First-principles data

- Ga4SiO8 (C2/m): HSEsol calculated VBM–CBM gap 4.51 eV
- Mg4LaY (F-43m): MS-PBEl average DOS within approximately ±0.2 eV of the Fermi level 1.017 states/eV per atom
- Ba2LaRuO6 (P-1), -0.5% biaxial strain in the (100) plane: TASK (remark: not the ground state) highest spin magnetic moment among all atomic sites 2.172 μB [lab value: unstrained Ba2LaRuO6 (P-1): ordered moment 1.96 μB (powder, for Ru, neutron diffraction)]
- Cu2HgIn2Se5 (Cm): SCAN0 calculated smallest direct gap 1.118 eV
- MoIr (P4/mmm): r²SCAN volume per atom 14.8 Å^3/atom [lab value: MoIr (Pmma): volume 14.64 Å³/atom (diffraction)]
- eta-AuSn4 (Ccce), +1.6% uniaxial strain along [001], other dimensions held: LDA (VWN) average DOS within approximately ±0.2 eV of the Fermi level 0.460 states/eV per atom
- BaGaSi (Pmmm): MACE-MPA-0 (machine-learned potential) formation energy from the elements -0.45 eV per atom
- Ti6Si2As (P-62m): r²SCAN volume per atom 15.7 Å^3/atom
- Sn2CGe (P63mc), -3.6% biaxial strain in the (10-10) plane, other dimensions held: r²SCAN (remark: without LO-TO splitting) ω_max(Γ) 594 cm⁻¹
- GeZr2S3Se3 (P3m1): LDA (remark: doubtful: it includes the strain energy of another functional's geometry) formation energy from the elements -1.06 eV per atom
- Pt3MoSe2Te6 (P3m1): SCAN calculated VBM–CBM gap 0.00 eV
- half-Heusler LiZnAs (F-43m): GGA-PBEsol Poisson's ratio (Hill) 0.207, polycrystalline longitudinal sound velocity 4.980 km s⁻¹, S-wave velocity of the polycrystalline material 3.026 km s⁻¹, Θ_D (elastic) 387.4 K
- ordered Hf1.5Ti0.5Rh (P4mm), -0.75% biaxial strain in the (001) plane: GGA-PBEsol (remark: without LO-TO splitting) ω_max(Γ) 268 cm⁻¹
- B5N3PAs (Imm2): r²SCAN+SOC volume per atom 8.3 Å^3/atom
- BSiGeP (Cc): GGA-PBEsol estimated Vickers hardness (empirical correlation) 13.43 GPa, polycrystalline longitudinal sound velocity 7.915 km s⁻¹, S-wave velocity of the polycrystalline material 4.883 km s⁻¹, Θ_D (elastic) 638.3 K
- Cs2AuI (Cmcm): HSE (remark: doubtful: it relaxed to a cell whose proportions differ from the given one's by over 8%) calculated smallest direct gap 2.197 eV
- Ge (P43212): GGA-PBEsol calculated smallest direct gap 0.416 eV
- BaZnGaSn2 (I-4m2): PET-MAD-S 1.6 (machine-learned potential) bulk modulus K 42 GPa
- Mg3Hf5ZrN3 (Cm): PET-OMAD-S (machine-learned potential) Θ_D (elastic) 337.5 K
- CuBiS2 (Pnma), -1.6% uniaxial strain along [001]: r²SCAN lattice parameter a 6.249 angstrom, length of lattice vector b 3.938 angstrom, unit-cell edge length c 14.23 angstrom, crystallographic density D_x 6.387 g cm⁻³, average nearest-neighbor distance ⟨d_NN⟩ 2.366 angstrom, d_min(Bi–first shell) 2.570 angstrom [lab value: CuBiS2 (Pnma): a = 6.134, b = 3.911, c = 14.548 Å (diffraction, on the paper's own axes); unstrained CuBiS2 (emplectite, Pnma): density 6.38 g/cm³ (298 K, specific gravity)]
- Cd4Mg2STe5 (P3m1): HSE calculated VBM–CBM gap 1.70 eV
- YNiGa2Al4 (P4/mmm): GGA-PBEsol elastic tensor component C33 153.5 GPa, elastic tensor component C44 70.64 GPa, Poisson's ratio (Hill) 0.244, polycrystalline longitudinal sound velocity 6.132 km s⁻¹, S-wave velocity of the polycrystalline material 3.569 km s⁻¹, Θ_D (elastic) 458.7 K
- TiAs (P-6m2), -3% biaxial strain in the (0001) plane, other dimensions held: HSE (remark: without LO-TO splitting) ω_max(Γ) 292 cm⁻¹
- Sc4As3S (Cmmm): PET-MAD-S 1.6 (machine-learned potential) bulk modulus K 85 GPa
- RbLi2AsBr6 (R-3): GGA-PBEsol bulk modulus K 13 GPa
- MgYAu2Zn2 (P-3m1): HSE elastic tensor component C33 100.8 GPa, elastic tensor component C44 23.63 GPa, Poisson's ratio (Hill) 0.342, polycrystalline longitudinal sound velocity 3.672 km s⁻¹, S-wave velocity of the polycrystalline material 1.798 km s⁻¹, Θ_D (elastic) 224.4 K
- Mg2Hg3Se3Te2 (R3m): N12 lowest optical-branch frequency at the BZ center (negative for an imaginary mode) 17.42 cm⁻¹
- NiZnTe (F-43m): WC average DOS within approximately ±0.2 eV of the Fermi level 0.292 states/eV per atom, average electron speed at the Fermi level 5.467 10⁵ m/s
- ZnSc2InN (P4/mmm), on the lattice of MgSc2InN: rev-vdW-DF2 average DOS within approximately ±0.2 eV of the Fermi level 0.378 states/eV per atom
- ordered La3As1.5P0.5 (Cm), +1.5% uniaxial strain along [100]: r²SCAN lattice parameter a 22.56 angstrom, length of lattice vector b 4.300 angstrom, unit-cell edge length c 7.440 angstrom, crystallographic density D_x 5.339 g cm⁻³, average nearest-neighbor distance ⟨d_NN⟩ 2.976 angstrom, d_min(P–first shell) 2.926 angstrom
- PbZn2Te3 (Imm2): optB88-vdW formation energy from the elements -0.32 eV per atom
- Ga2At3 (I41/amd): GGA-PBEsol elastic tensor component C11 39.52 GPa, elastic tensor component C12 26.50 GPa, elastic tensor component C13 10.86 GPa, elastic tensor component C33 43.28 GPa, elastic tensor component C44 -7.75 GPa